Calculated properties

According to r2SCAN+rVV10, La(CN2)I (space group P21/m) has a theoretical smallest valence-to-conduction band separation at the same k-point of 3.03 eV.
According to r²SCAN, Li2Mn2OSe2 (space group I4/mmm) has a theoretical smallest valence-to-conduction band separation at the same k-point of 1.84 eV.
Measurements on BiFO (P4/nmm) find a band gap of 3.6 eV (approximate value). At the HSE06 level, BiFO (space group P-62m, No. 189) shows a theoretical smallest valence-to-conduction band separation at the same k-point of 2.05 eV.
Measurements on O7Sr2Ta2 (Cmcm) find a band gap of 4.6 eV. At the r²SCAN level, O7Sr2Ta2 (space group Cmc21, No. 36) shows a theoretical smallest valence-to-conduction band separation at the same k-point of 3.51 eV.
According to HSE06, LiLuO2 (space group R-3m, No. 166) has a theoretical smallest valence-to-conduction band separation at the same k-point of 4.59 eV and a calculated density of 6.23 g cm⁻³.
In the lab, IK (Fm-3m) shows a band gap of 6.07 eV (NaCl structure). At the r²SCAN level, rock salt IK shows a theoretical smallest valence-to-conduction band separation at the same k-point of 4.58 eV.
According to r2SCAN+U, Mn2O4V (space group Imma, No. 74) has a theoretical smallest valence-to-conduction band separation at the same k-point of 0.93 eV.
According to HSE06, O3SeTl2 (space group P-3m1, No. 164) has a theoretical smallest valence-to-conduction band separation at the same k-point of 3.39 eV.
According to r²SCAN, MnNbO4 (space group C2/m) has a theoretical smallest valence-to-conduction band separation at the same k-point of 0.88 eV.
According to HSE06, AgF4In (space group P21/c, No. 14) has a theoretical smallest valence-to-conduction band separation at the same k-point of 2.66 eV.
At the r2SCAN+rVV10 level, Pa3O5Cl5 (space group Amm2) shows a theoretical smallest valence-to-conduction band separation at the same k-point of 2.78 eV.
According to r2SCAN+U+rVV10, F6TcV (space group R-3, No. 148) has a theoretical smallest valence-to-conduction band separation at the same k-point of 0.72 eV.
According to r2SCAN+U, F3Mn (space group I41/a, No. 88) has a theoretical smallest valence-to-conduction band separation at the same k-point of 1.17 eV.
According to r²SCAN, Al2N4TiZn (space group P3m1, No. 156) has a theoretical smallest valence-to-conduction band separation at the same k-point of 1.70 eV.
At the HSE06 level, Cd2Se4Sn (space group Imma, No. 74) shows a theoretical smallest valence-to-conduction band separation at the same k-point of 0.39 eV.
As measured, CaNO2Ta (perovskite, Pnma) has a band gap of 2.4 eV. At the HSE06 level, CaNO2Ta (space group P1, No. 1) shows a theoretical smallest valence-to-conduction band separation at the same k-point of 4.80 eV, a calculated density of 6.73 g cm⁻³ and an energy above the convex hull of competing phases of 44 meV per atom.
At the HSE06 level, Al3Bi4I13 (space group Cm, No. 8) shows a theoretical smallest valence-to-conduction band separation at the same k-point of 1.78 eV.
According to PBE, Ag2RbS4V (space group I-42m, No. 121) has a theoretical smallest valence-to-conduction band separation at the same k-point of 0.14 eV.
According to HSE06, BLi3N2 (space group P42/mnm, No. 136) has a theoretical smallest valence-to-conduction band separation at the same k-point of 5.24 eV.
At the r2SCAN+rVV10 level, CaI6Sn2 (space group R-3m, No. 166) shows a theoretical smallest valence-to-conduction band separation at the same k-point of 2.17 eV.
At the r2SCAN+U level, FeMgMo2O8 (space group C2/m, No. 12) shows a theoretical smallest valence-to-conduction band separation at the same k-point of 1.99 eV.
At the HSE06 level, KCaBr3 (space group Pnma) shows a theoretical smallest valence-to-conduction band separation at the same k-point of 5.98 eV.
According to HSE06, Y2CdSeS3 (space group R-3m) has a theoretical smallest valence-to-conduction band separation at the same k-point of 1.83 eV.
At the HSEsol level, RbKPdI6 (space group F-43m) shows a theoretical smallest valence-to-conduction band separation at the same k-point of 0.49 eV, a calculated density of 4.82 g cm⁻³ and an energy above the convex hull of competing phases of 31 meV per atom.
At the r2SCAN+U level, Cr3KO8 (space group C2/m, No. 12) shows a theoretical smallest valence-to-conduction band separation at the same k-point of 2.03 eV.
According to r²SCAN, F6LiTl3 (space group Fm-3m, No. 225) has a theoretical smallest valence-to-conduction band separation at the same k-point of 3.53 eV.
At the HSE06 level, SnSeS (space group P3m1) shows a theoretical smallest valence-to-conduction band separation at the same k-point of 2.22 eV, a calculated density of 4.58 g cm⁻³ and an energy above the convex hull of competing phases of 14 meV per atom.
Experimentally, BF4K (Pnma) has a density of 2.559 g/cm³ (293 K). According to PBE0, BF4K (space group R3m, No. 160) has a theoretical smallest valence-to-conduction band separation at the same k-point of 10.96 eV, a calculated density of 2.33 g cm⁻³ and an energy above the convex hull of competing phases of 27 meV per atom.
According to HSE06, Al(NO3)(SeO3)·6H2O (space group R3) has a theoretical smallest valence-to-conduction band separation at the same k-point of 4.20 eV.
As measured, O2Th (Fm-3m) has an optical gap of 6.0 eV (approximate value). According to r2SCAN+U, fluorite O2Th has a theoretical smallest valence-to-conduction band separation at the same k-point of 4.99 eV.
At the HSE06 level, N5ScZr3 (space group Cm, No. 8) shows a theoretical smallest valence-to-conduction band separation at the same k-point of 2.73 eV.
According to HSE06, F6GaK3 (space group Fm-3m, No. 225) has a theoretical smallest valence-to-conduction band separation at the same k-point of 8.16 eV, a calculated density of 2.96 g cm⁻³ and an energy above the convex hull of competing phases of 26 meV per atom.